Calculated properties

crystal & space group & system & theory & remark & result & observed \\
\hline
W₂MoN₃ & P-6m2, hexagonal & neutral point defect V_Mo, +2% biaxial strain in the (0001) plane, 24-atom supercell & DFT-LDA & - & density of states within about 0.4 eV of the Fermi level 0.460 states/eV per atom & - \\
chalcopyrite beryllium silicon nitride & - & - & PBEsol+D3 & - & calculated widest gap near the Fermi level 3.412 eV; calculated gap between filled and empty levels 3.412 eV & - \\
α-gallium oxide & R-3c, rhombohedral & (0001) slab, thickness t = 9.1 Å & revPBE & doubtful: it includes the strain energy of another functional's geometry & surface energy 0.90 J/m² & - \\
MgI2 & - & neutral I vacancy in a sheet, 36-atom cell & hybrid DFT (HSE06) & - & ionization potential 4.40 eV & - \\
Zr₃Si₂ & P4/mbm, tetragonal & (100) slab, thickness t = 7.1 Å & PET-OMat-S (machine-learned potential) & - & surface energy 2.06 J/m² & - \\
InGaSe₂ & P6₃mc, hexagonal & two-dimensional structure, 2 monolayers & HSEsol & - & calculated smallest direct gap 1.844 eV & - \\
AgTaS₃ & Cmcm, orthorhombic & (110) slab, thickness t = 9.9 Å & rev-vdW-DF2 & - & electron affinity 5.46 eV & - \\
K₂Au₃ & Immm, orthorhombic & (100) slab, thickness t = 9.7 Å & DFT (r2SCAN) & doubtful & density of states within about 0.2 eV of the Fermi level 0.164 states/eV per atom & - \\
Li₃Zn & Fm-3m, cubic & point defect Bi_Zn, 1/8 substitution & DFT (r2SCAN) & - & substitution energy -1.92 eV & - \\
In₃Ga₂Sb₅ & R3m, rhombohedral & - & DFT (PBEsol) & - & lattice constant a 4.499 Å; lattice constant c 55.15 Å & - \\
VW2N3 & Amm2 & (010) surface, 5.7 Å film & DFT (PBE) & - & mean distance to the nearest neighbour 2.056 Å; distance between the film's outermost nuclei 4.175 Å; shortest distance between two atoms 1.972 Å & - \\
MoCr₂Ge₆ & C222, orthorhombic & (001) slab, thickness t = 20.0 Å & DFT-LDA & doubtful & surface energy 1.50 J/m² & - \\
HfAgGe & I4/mmm, tetragonal & neutral point defect Hfᵢ, supercell size: 30 atoms & DFT (PBE) & - & density of states within about 0.4 eV of the Fermi level 0.353 states/eV per atom & - \\
ZrAsBr & P3m1, trigonal & - & PET-OMAD-S+D3(BJ) (machine-learned potential) & without LO-TO splitting & top optical phonon 269 cm⁻¹ & - \\
Bi₃SbTe₆ & P1, triclinic & neutral point defect Sb_Te (site 3 of 6), 30-atom simulation cell, with respect to the elemental phases & r2SCAN+D3(BJ) & - & defect formation energy 0.93 eV & - \\
BaPtSb & P-6m2, hexagonal & (11-20) slab, thickness t = 4.5 Å & DFT (PBE) & doubtful: it includes the strain energy of another functional's geometry & surface energy 0.49 J/m² & - \\
Ag₃In & - & (111)-oriented film, about 10 Å thick, with lithium in place of the outermost silver & DFT (PBE) & - & mean distance to the nearest neighbour 2.860 Å; height between the outermost atoms 7.199 Å; distance from a replaced site to the nearest atom of the rest of the film 2.843 Å & - \\
Ga₂AlN₃ & P3m1, trigonal & (11-20) slab, thickness t = 4.7 Å & DFT-LDA & doubtful: it includes the strain energy of another functional's geometry & surface energy 2.34 J/m² & - \\
PdNiIn3 & P3m1 & (11-20) surface, 6.7 Å film & DFT (r2SCAN) & - & density of states within about 0.2 eV of the Fermi level 0.457 states/eV per atom & - \\
3R-MoSSe & R3m & sheet, 4 layers & PBE+D3(BJ) & doubtful & work function 3.61 eV & - \\
cubic palladium diselenide & - & point defect Br_Se, 1/16 substitution & DFT (r2SCAN) & - & substitution energy 0.26 eV & - \\
IrCoNiCu & Pmm2 & (110) surface, 4.2 Å film & DFT (PBE) & - & mean distance to the nearest neighbour 2.487 Å; distance between the film's outermost nuclei 2.326 Å; shortest distance between two atoms 2.439 Å & - \\
ZrRuP & Pnma & Hf substituting for Zr, 25% Hf & TPSS & - & density of states within about 0.4 eV of the Fermi level 0.537 states/eV per atom & - \\
GeSnSTe & R3m, rhombohedral & (11-20) slab, thickness t = 8.3 Å & HSE06@PBE & - & electron affinity 3.74 eV & - \\
PbSnSe2 & R-3m & - & optB88-vdW & doubtful: the gap is so narrow that the bands may be crossed or inverted & calculated smallest direct gap 0.135 eV & - \\
wurtzite GaN & P63mc & (10-10) surface, 11.2 Å film & PBE+D3 & - & electron affinity 4.02 eV & electron affinity = 4.06 eV ((10-10) face, scanning tunnelling spectroscopy in vacuum) \\
La₃Pb₇ & Cmmm, orthorhombic & (100) slab, thickness t = 9.5 Å & DFT (r2SCAN) & - & surface energy 0.67 J/m² & - \\
Ta₂VSi₆ & C222, orthorhombic & (001) slab, thickness t = 6.5 Å & DFT (PBE) & - & density of states within about 0.2 eV of the Fermi level 0.929 states/eV per atom & - \\
SiGe & Cm & - & DFT (PBE) & - & calculated smallest direct gap 1.016 eV & - \\
B32 LiGa & - & neutral point defect V_Li, supercell size: 32 atoms & MS2 & - & density of states within about 0.4 eV of the Fermi level 0.104 states/eV per atom & - \\
rhombohedral Bi & R-3m & (10-11) surface, 11.3 Å film & DFT (PBEsol) & doubtful & work function 4.34 eV & Bi (R-3m): work function = 4.22 eV (photoelectric) \\
ferroelectric LiTaO3 & R3c & - & DFT-LDA & - & mean electronic relative permittivity 5.243; long-wavelength refractive index (mean over directions) 2.290; birefringence (extraordinary less ordinary index) 0.041 & electronic permittivity = 4.497 (single crystal, in the basal plane, 300 K, polarized infrared reflectivity), refractive index = 2.176 (trigonal, at 633 nm), size of the birefringence = 0.002 (stoichiometric, negative sign) \\